[GGA-PBEsol] ScHf₄Zn₅ (P4/mmm): V/N = 17 Å³/atom
[rVV10] MoSTe (Pmmn): V/N = 23 Å³/atom
[MACE-MPA-0+D3(BJ) (machine-learned potential)] Lu₅SbTeO₁₂ (P1): V/N = 13 Å³/atom
[MACE-MPA-0 (machine-learned potential)] FeIr₂ (C2/m) (remark: not the ground state): V/N = 14 Å³/atom
[PET-OMat-S (machine-learned potential)] Sr2Ag3AlSn4 (P-4m2): V/N = 26 Å³/atom
[rigid-ion Morse (force field)] perovskite zinc metagermanate (Pnma): V/N = 9 Å³/atom
[PET-OMat-S (machine-learned potential)] InGa₄PSb₄ (R3m): V/N = 29 Å³/atom
[PET-OMAD-S (machine-learned potential)] Ti2ZnGa3 (P2/m): V/N = 15 Å³/atom
[r2SCAN meta-GGA] Rh3Al4 (R-3m): V/N = 15 Å³/atom
[HSE06 hybrid DFT] CsKSiH₆ (F4̄3m): V/N = 16 Å³/atom
[GGA-PBEsol] Mg₂CdZnS₃Te (Pm): V/N = 24 Å³/atom
[GGA-PBEsol] Ag₂HgSnSe₂Te₂ (Fmm2): V/N = 30 Å³/atom
[r2SCAN meta-GGA] ZrTi₇Se₈ (Cm): V/N = 18 Å³/atom
[GGA-PBEsol] KTlCl4 (I41/a): V/N = 30 Å³/atom; vs experiment: volume 30.33 Å³/atom (diffraction)
[HSE06+D3] InGaTe₂ (P3m1): V/N = 34 Å³/atom
[GGA-PBEsol] MgPt₄Pd₄ (I4/mmm): V/N = 15 Å³/atom